Calculated properties

CoPt2 intermetallic [I4/mmm], biaxially strained by +2% in the (001) plane; PBEsol; lattice constant a 2.745 Å; lattice constant c 11.04 Å; density 17.93 g/cm³; mean distance to the nearest neighbour 2.600 Å; shortest distance from Co to its first shell of neighbours 2.600 Å; longest distance from Co to its first shell of neighbours 2.745 Å
Sc2Te3 [Fddd]; HSE06; lattice constant a 8.304 Å; lattice constant b 11.71 Å; lattice constant c 24.78 Å; density 5.212 g/cm³; mean distance to the nearest neighbour 2.903 Å; shortest distance from Te to its first shell of neighbours 2.900 Å [experiment: a = 8.222, b = 11.629, c = 24.608 Å (298 K, diffraction, on the paper's own axes); Sc2Te3 (phase not stated): density = 5.29 g/cm³]
ordered Hf0.25Zr0.75Se3 [Cm], +3% uniaxial strain parallel to [010]; HSE06+D3; lattice constant a 10.73 Å; lattice constant b 7.700 Å; lattice constant c 10.36 Å; density 5.933 g/cm³; mean distance to the nearest neighbour 2.531 Å; shortest distance from Se to its first shell of neighbours 2.328 Å
cobalt nickel arsenide CoNiAs [P4/nmm]; r2SCAN; lattice constant a 3.571 Å; lattice constant c 5.727 Å; density 8.757 g/cm³; mean distance to the nearest neighbour 2.284 Å
La3Co2Sn7 [Cmmm]; PBEsol; lattice constant a 4.565 Å; lattice constant b 27.39 Å; lattice constant c 4.571 Å; density 7.933 g/cm³; mean distance to the nearest neighbour 2.752 Å [experiment: a = 4.59, b = 27.6, c = 4.6 Å (diffraction, on the paper's own axes)]
HfPtVS6 [P312]; r²SCAN+D3(BJ); lattice constant a 5.953 Å; lattice constant c 5.828 Å; density 5.728 g/cm³; mean distance to the nearest neighbour 2.401 Å
Nb3SnS5Se3 [P3m1], P = 1.5 GPa; r²SCAN+rVV10; lattice constant a 3.494 Å; lattice constant c 23.53 Å; density 5.304 g/cm³; mean distance to the nearest neighbour 2.536 Å; shortest distance from S to its first shell of neighbours 2.485 Å; longest distance from S to its first shell of neighbours 2.496 Å
SnPt2Se6 [C2/m], -1% uniaxial strain along [010]; r²SCAN+D3(BJ); lattice constant a 11.84 Å; lattice constant b 3.709 Å; lattice constant c 10.39 Å; density 7.796 g/cm³; mean distance to the nearest neighbour 2.529 Å; shortest distance from Pt to its first shell of neighbours 2.502 Å
ScAg5 intermetallic [C2/m]; r2SCAN; lattice constant a 9.340 Å; lattice constant b 4.031 Å; lattice constant c 5.990 Å; density 9.041 g/cm³; mean distance to the nearest neighbour 2.902 Å; β of the conventional cell 107.9 °
vanadium chromium indium boride VCr2InB4 [Pmmm]; r2SCAN; lattice constant a 2.940 Å; lattice constant b 2.960 Å; lattice constant c 8.816 Å; density 6.775 g/cm³; mean distance to the nearest neighbour 2.006 Å
Ti4InN2S [P-6m2]; r2SCAN; lattice constant a 3.133 Å; lattice constant c 12.47 Å; density 5.738 g/cm³; mean distance to the nearest neighbour 2.258 Å; shortest distance from Ti to its first shell of neighbours 2.083 Å; longest distance from Ti to its first shell of neighbours 2.133 Å
Ti3IrNi3Si5 [R3m], +1% biaxial strain in the (0001) plane; r2SCAN; lattice constant a 3.933 Å; lattice constant c 40.02 Å; density 6.060 g/cm³; mean distance to the nearest neighbour 2.382 Å; shortest distance from Si to its first shell of neighbours 2.323 Å; longest distance from Si to its first shell of neighbours 2.989 Å